compound & space group & case & theory & remark & result & observed \\
\hline
ScTlSe$_{2}$ & R$\bar{3}$m, no. 166 & -3.6% uniaxial strain along [0001], other dimensions held & GGA-PBE & doubtful: the gap is so narrow that the bands may be crossed or inverted & calculated electronic band gap 0.1 eV & - \\
AlB2P3 & P-6m2 & - & PBE+D3(BJ) & - & density of states within about 0.4 eV of the Fermi energy 0.242 states/eV per atom & - \\
MgO & - & -2.4% uniaxial strain along [111] & PET-OMat-S (machine-learned potential) & - & V/N 9 Å³/atom & unstrained MgO (Fm-3m): volume 9.28 Å³/atom (77 K, diffraction) \\
Sn$_{2}$GeSiO$_{8}$ & Cmmm, no. 65 & +2.4% uniaxial strain along [001], other dimensions held & GGA-PBEsol & - & lowest optical-branch frequency at the BZ center (negative for an imaginary mode) 121.0 cm⁻¹ & - \\
ZrTa$_{3}$Si$_{4}$ & Pmm2, no. 25 & at 12 GPa & LDA & - & density of states within about 0.2 eV of the Fermi energy 0.416 states/eV per atom & - \\
Mo & Im-3m & - & GGA-PBE & - & density of states within about 0.2 eV of the Fermi energy 0.632 states/eV per atom; average Fermi velocity 7.749 10⁵ m/s; G$_{Hill}$ 117.4 GPa; E$_{VRH}$ 306.3 GPa; second-order elastic constant C$_{11}$ 460.9 GPa; second-order elastic constant C$_{12}$ 160.7 GPa & shear modulus 126 GPa (bcc), Young's modulus 317 GPa (bcc, 293 K), C11 460 GPa (bcc, single crystal, 298 K), C12 176 GPa (single crystal, 293 K, ultrasonic) \\
TiSi & Cmmm & - & GGA-PBE & - & V/N 15 Å³/atom & - \\
Ru9Pt & P-6m2 & - & GGA-PBEsol & - & V/N 14 Å³/atom & - \\
Fe$_{2}$S$_{3}$ & R$\bar{3}$c, no. 167 & +1.6% biaxial strain in the (0001) plane & LDA & doubtful & density of states within about 0.2 eV of the Fermi energy 0.382 states/eV per atom & - \\
layered perovskite Sr$_{2}$TiO$_{4}$ & - & -2% biaxial strain in the (110) plane & GGA-PBE & doubtful & electron effective mass m* 0.62 m₀ & - \\
Sc3B4N7 & Cm & at 2 GPa & r2SCAN+rVV10 & - & V/N 11 Å³/atom & - \\
Be$_{2}$Hf$_{2}$AlSb & P$\bar{6}$m2, no. 187 & +0.8% biaxial strain in the (0001) plane & rVV10 & - & density of states within about 0.2 eV of the Fermi energy 0.174 states/eV per atom & - \\
Cu$_{2}$GaAlO$_{4}$ & P$\bar{3}$m1, no. 164 & - & PBE+U & - & V/N 11 Å³/atom & - \\
In$_{6}$GeS & P$\bar{6}$m2, no. 187 & - & GGA-PBE & - & V/N 31 Å³/atom & - \\
β-Ca$_{3}$Al$_{2}$N$_{4}$ & - & +2% uniaxial strain along [001] & PET-OMat-S (machine-learned potential) & - & V/N 14 Å³/atom & unstrained Ca3Al2N4 (C2/c): volume 13.42 Å³/atom (293 K, diffraction) \\
ScPO$_{4}$ & I$\bar{4}$, no. 82 & +2.4% biaxial strain in the (001) plane & PET-OMAD-S (machine-learned potential) & without LO-TO splitting & highest-frequency Γ mode without LO–TO splitting 1052 cm⁻¹ & - \\
CuCo$_{2}$MnGe$_{2}$ & P$\bar{3}$m1, no. 164 & +2.25% shear strain between [1-100] and [0001] & GGA-PBEsol & - & density of states within about 0.2 eV of the Fermi energy 0.794 states/eV per atom; spin polarization P close to the Fermi level -18.22 %; highest spin moment of any atom 2.819 μ_B; energy difference ΔE with respect to the unstrained lattice 0.579 meV atom⁻¹; tangential stress 0.696 GPa & - \\
spinel Sn$_{3}$N$_{4}$ & - & at 3 GPa & LDA & - & electron effective mass m* 0.13 m₀ & - \\
MgCd2Hg3Se6 & P3m1 & - & SevenNet-l3i5 (machine-learned potential) & - & second-order elastic constant C$_{44}$ 11.64 GPa; Poisson's ratio (Hill) 0.359; longitudinal wave velocity of the polycrystalline aggregate 3.167 km s⁻¹; speed of sound (shear waves, polycrystal) 1.486 km s⁻¹; Θ$_{D}$ (elastic) 160.4 K & - \\
ZnGeN2 & P-6m2 & - & PBE+D3(BJ) & - & V/N 13 Å³/atom & ZnGeN2 (Pna21): volume 11.40 Å³/atom (diffraction) \\
monoclinic TiO & - & +2% biaxial strain in the (001) plane & r²SCAN & - & longest O bond length in the first coordination shell 2.144 Å; ε$_{zz}$ (z normal to the (001) plane) -1.498 % & - \\
ordered In$_{0.5}$Ga$_{0.5}$Te & R3m, no. 160 & - & PET-MAD-S 1.6+D3(BJ) (machine-learned potential) & - & G$_{Hill}$ 14.85 GPa; E$_{VRH}$ 37.13 GPa; second-order elastic constant C$_{11}$ 64.75 GPa; second-order elastic constant C$_{12}$ 19.31 GPa; second-order elastic constant C$_{13}$ 11.19 GPa; second-order elastic constant C$_{33}$ 29.45 GPa & - \\
CuAlCr$_{4}$S$_{8}$ & F$\bar{4}$3m, no. 216 & -1% biaxial strain in the (111) plane & GGA-PBEsol & doubtful & density of states within about 0.4 eV of the Fermi energy 0.148 states/eV per atom; spin polarization P close to the Fermi level 26.58 % & - \\
ordered Mg$_{0.5}$Hg$_{0.5}$O & P3m1, no. 156 & - & GGA-PBEsol & without LO-TO splitting & highest-frequency Γ mode without LO–TO splitting 569 cm⁻¹ & - \\
Au$_{10}$CdSn & C2, no. 5 & +0.75% biaxial strain in the (001) plane & GGA-PBEsol & - & V/N 18 Å³/atom & - \\
MoS2 & - & sheet, -1.6% biaxial strain in its plane & GGA-PBEsol & - & electron affinity 4.0 eV & - \\
Zr3SiO8 & P-43m & - & GW (G0W0@PBEsol) & - & calculated electronic band gap 5.7 eV & - \\
InGaO$_{3}$ & Cm, no. 8 & +3% biaxial strain in the (100) plane & PET-OMAD-S (machine-learned potential) & - & V/N 12 Å³/atom & unstrained InGaO3 (P63/mmc): volume 11.42 Å³/atom (diffraction) \\
Ge$_{2}$ZrTiO$_{6}$ & Fm$\bar{3}$m, no. 225 & - & GGA-PBEsol & - & crystal density 5.077 g/cm3; mean nearest-neighbour distance 2.108 Å; unit cell dimension a 7.925 Å; mean distance between the germanium site and the 12 closest atoms 2.802 Å & - \\
Hg3Zn5O8 & Pm & - & r²SCAN & doubtful: it includes the strain energy of another functional's geometry & E$_{form}$ -1.1 eV atom⁻¹ & - \\
BaFe2TiO6 & P4/mmm & - & GGA-PBEsol & doubtful & V/N 11 Å³/atom & - \\
NaBa$_{4}$CrO$_{6}$ & Cmcm, no. 63 & - & PBE+U & - & V/N 19 Å³/atom & - \\